compound; space group; case; theory; remark; result; experimental value
NiCuAl; P3m1; -; r2SCAN; without LO-TO splitting; highest-frequency Γ mode without LO–TO splitting 350 cm-1; -
alpha-quartz silica; -; (0001) biaxial strain, ε∥ = +3%, ε⊥ = 0; Vashishta (force field); -; "E_strain 5.893 meV atom⁻¹; mean in-plane stress σ∥ (positive = tensile) 2.362 GPa"; -
Sc3AlN4; I4/mmm; -; LDA; doubtful: the gap is so narrow that the bands may be inverted; directional harmonic mean hole mass ⟨1/mh*⟩⁻¹ 0.300 m_e; -
trigonal indium aluminum antimonide InAlSb₂; P3m1; -; PBEsol; -; "C33 97.12 GPa; C44 19.08 GPa; νH 0.285; Vickers hardness HV from an empirical formula 3.618 GPa; aggregate compressional wave velocity VP 3.985 km/s; shear sound speed (polycrystalline) 2.184 km/s"; -
K2PdBr4; P4/mmm; -; PBE0; -; calculated band-gap energy 3.3 eV; optical gap = 1.82 eV (single crystal, 8 K, optical absorption)
Al3PAs2; P3m1; -2% biaxial strain in the (10-10) plane; PET-OMat-S+D3(BJ) (machine-learned potential); -; volume 21 Å^3/atom; -
wurtzite GaN; P63mc; -2.25% biaxial strain in the (0001) plane; GFN1-xTB (tight binding); -; "E_strain 9.209 meV atom⁻¹; mean in-plane stress σ∥ (positive = tensile) -5.228 GPa"; -
B2 AgMg; Pm3̄m; +4.5% (001) biaxial strain; r2SCAN; -; "electronic density of states near the Fermi level (within about 0.2 eV) 0.279 states/eV per atom; average band velocity magnitude at EF 12.95 10⁵ m/s; ħω_p (directional average) 8.517 eV; in-plane Drude plasma frequency 8.540 eV; unscreened plasma frequency along c 8.472 eV; orientation-averaged ρλ product 9.386 10⁻¹⁶ Ω m²"; -
Zn2HgSeTe2; I-4m2; -; PBE+D3; -; volume 29 Å^3/atom; -
antifluorite Li2S; Fm-3m; -; LDA; -; directional harmonic mean hole mass ⟨1/mh*⟩⁻¹ 0.699 m_e; -
rock-salt ZrN; Fm-3m; -; LDA; -; electronic density of states near the Fermi level (within about 0.4 eV) 0.311 states/eV per atom; -
tetragonal mercury zinc telluride Hg₂ZnTe₃; I4̄m2; -; LDA; -; incompressibility 50 GPa; -
YSF; R-3m; -; PBEsol; -; volume 19 Å^3/atom; YSF (P63/mmc): volume = 19.88 Å³/atom (diffraction)
Ti2GaC MAX phase; P63/mmc; -; LDA; -; electronic density of states near the Fermi level (within about 0.2 eV) 0.334 states/eV per atom; -
otavite (cadmium carbonate); -; -; PET-OMAD-S (machine-learned potential); -; volume 11 Å^3/atom; volume = 11.39 Å³/atom (diffraction)
Si2As2O; Cmc21; -; PBEsol; -; "ρ 3.733 g/cm³; mean distance to the closest neighbouring atom 1.944 Å; a 10.40 Å; b lattice parameter 6.313 Å; lattice constant c 6.018 Å; average distance from the As site to its 3 nearest neighbors 2.373 Å"; -
hexagonal close-packed titanium; -; under an applied pressure of 3 GPa; PET-MAD-S 1.6 (machine-learned potential); -; volume 17 Å^3/atom; Ti (P63/mmc) at ambient pressure: volume = 17.64 Å³/atom (diffraction)
rhombohedral gallium aluminum nitride GaAlN₂; R3̄m; -; LDA; -; incompressibility 263 GPa; -
rhombohedral AgInSe₂ (silver indium selenide); R3̄m; -; PBEsol; without LO-TO splitting; highest-frequency Γ mode without LO–TO splitting 165 cm-1; AgInSe2 (I-42d): highest zone-centre phonon = 219 cm⁻¹ (single crystal, polarised far-infrared reflectivity at room temperature)
cubic strontium fluoride; -; -; LDA; -; lowest ω_opt(Γ) (< 0 if imaginary) 239.3 cm-1; -
scheelite-type lead tungstate; -; -; PBEsol; -; "a 5.465 Å; lattice constant c 11.91 Å; ρ 8.499 g/cm³; mean distance to the closest neighbouring atom 1.932 Å; mean Pb–neighbor distance (8 nearest neighbors) 2.605 Å"; a = 5.456, c = 12.02 Å (tetragonal), density = 8.235 g/cm³ (powder)
2H-SnS2; P-3m1; -; r2SCAN+D3(BJ); -; volume 23 Å^3/atom; -
frankdicksonite (barium fluoride); -; -; PBEsol; -; "directional harmonic mean hole mass ⟨1/mh*⟩⁻¹ 3.605 m_e; arithmetic mean of the Voigt and Reuss shear moduli 25.95 GPa; modulus of elasticity (Hill average) 68.40 GPa; C11 96.69 GPa; C12 45.51 GPa; C44 26.20 GPa"; shear modulus = 25 GPa (cubic, 293 K, polycrystal average from single-crystal data), Young's modulus = 65 GPa, C11 = 91.99 GPa (single crystal, 298 K), C12 = 40 GPa (single crystal, 300 K, adiabatic), C44 = 24.9 GPa (fluorite, single crystal)
cubic zinc sulfide; -; -2% (001) biaxial strain; PBEsol; -; volume 19 Å^3/atom; unstrained ZnS (F-43m): volume = 20.51 Å³/atom (diffraction)
trigonal strontium cadmium arsenide SrCd₂As₂; P3̄m1; -; PET-OMat-S (machine-learned potential); -; "lattice thermal conductivity at 300 K, averaged over x, y and z 2.120 W/m·K; basal-plane (⊥ c) lattice thermal conductivity at T = 300 K 2.318 W/m·K; lattice thermal conductivity in the c direction at 300 K 1.723 W/m·K; mean phonon thermal conductivity κph at 300 K, excluding phonon-isotope scattering 2.132 W/m·K"; -
cubic zinc selenide; -; under an applied pressure of 0.5 GPa; PBEsol; -; effective mass of electrons 0.09 m_e; ZnSe (F-43m) at ambient pressure: electron mass = 0.16 m_e (zone-centre band edge, estimated for 0 K)
tetragonal GeSiV; I4mm; -; PET-OMAD-S (machine-learned potential); -; "arithmetic mean of the Voigt and Reuss shear moduli 114.8 GPa; modulus of elasticity (Hill average) 277.3 GPa; C11 239.8 GPa; C12 143.4 GPa; C13 81.41 GPa; C33 332.3 GPa"; -
tetragonal tantalum hafnium tungsten carbide TaHfWC₃; I4mm; -; PBEsol; -; "C33 728.5 GPa; C44 166.2 GPa; νH 0.240; aggregate compressional wave velocity VP 6.447 km/s; shear sound speed (polycrystalline) 3.769 km/s; elastic Debye temperature θD 558.7 K"; -
tetragonal titanium zirconium carbide TiZrC₂; I4₁/amd; -; r2SCAN; -; "C33 491.7 GPa; C44 164.0 GPa; νH 0.212; aggregate compressional wave velocity VP 8.980 km/s; shear sound speed (polycrystalline) 5.431 km/s; elastic Debye temperature θD 787.7 K"; -
cubic niobium ruthenium silicide NbRuSi; F4̄3m; -; r2SCAN; doubtful; room-temperature resistivity 97 μΩ-cm; -
zinc-blende indium phosphide; F4̄3m; -; PBEsol; -; volume 25 Å^3/atom; volume = 25.27 Å³/atom (diffraction)
alpha-germanium telluride; R3m; -; PBEsol; -; "arithmetic mean of the Voigt and Reuss shear moduli 33.49 GPa; modulus of elasticity (Hill average) 80.22 GPa; C11 106.7 GPa; C12 18.85 GPa; C13 25.93 GPa"; shear modulus = 20 GPa (resonant ultrasound spectroscopy at room temperature), Young's modulus = 50.9 GPa (resonant ultrasound spectroscopy at room temperature)